{"formula": "hexagonal W2CSi", "sg": "P-6m2", "xc": "GGA-PBEsol", "density of states N(E) averaged over approximately EF ± 0.2 eV [states/eV per atom]": 0.324, "average band velocity magnitude at EF [10⁵ m/s]": 4.887, "VRH shear modulus G [GPa]": 178.2, "Young's modulus E in the Hill approximation [GPa]": 446.4, "elastic stiffness constant C11 [GPa]": 463.2, "elastic stiffness constant C12 [GPa]": 189.3}
{"formula": "MgBe3O4", "sg": "Cm", "case": "(010) surface, 4.3 Å film", "xc": "PBE0@PBE", "computed minimum direct energy gap [eV]": 6.047}
{"formula": "orthorhombic Fe3NiB2", "sg": "Fmm2", "xc": "PET-OMat-S (machine-learned potential)", "lowest optical phonon frequency at Γ (imaginary shown as negative) [cm-1]": 91.70}
{"formula": "monoclinic Ni2Cu5 (100)", "sg": "C2/m", "case": "slab thickness = 8.2 Å", "xc": "GGA-PBE", "density of states N(E) averaged over approximately EF ± 0.2 eV [states/eV per atom]": 0.640}
{"formula": "trigonal Hf2ZrC3", "sg": "P-3m1", "xc": "r²SCAN+rVV10", "computed energy gap [eV]": 0.00}
{"formula": "stishovite (silica)", "sg": "P4_2/mnm", "case": "(110) face, slab thickness = 6.0 Å", "xc": "HSE06@PBE", "computed energy gap [eV]": 6.06, "observed": "bulk SiO2 (P42/mnm): optical gap = 8.75 eV (single crystal, 290 K, optical absorption threshold)"}
{"formula": "trigonal CrFeN2", "sg": "P3m1", "xc": "WC", "density of states N(E) averaged over approximately EF ± 0.4 eV [states/eV per atom]": 0.740, "spin polarisation of the electronic states near the Fermi level [%]": 7.52, "largest local magnetic moment (spin contribution) [μ_B]": 1.229}
{"formula": "tetragonal Sr2ZrTiO6", "sg": "I4/m", "xc": "GGA-PBEsol", "volume per atom [Å³ per atom]": 12.7}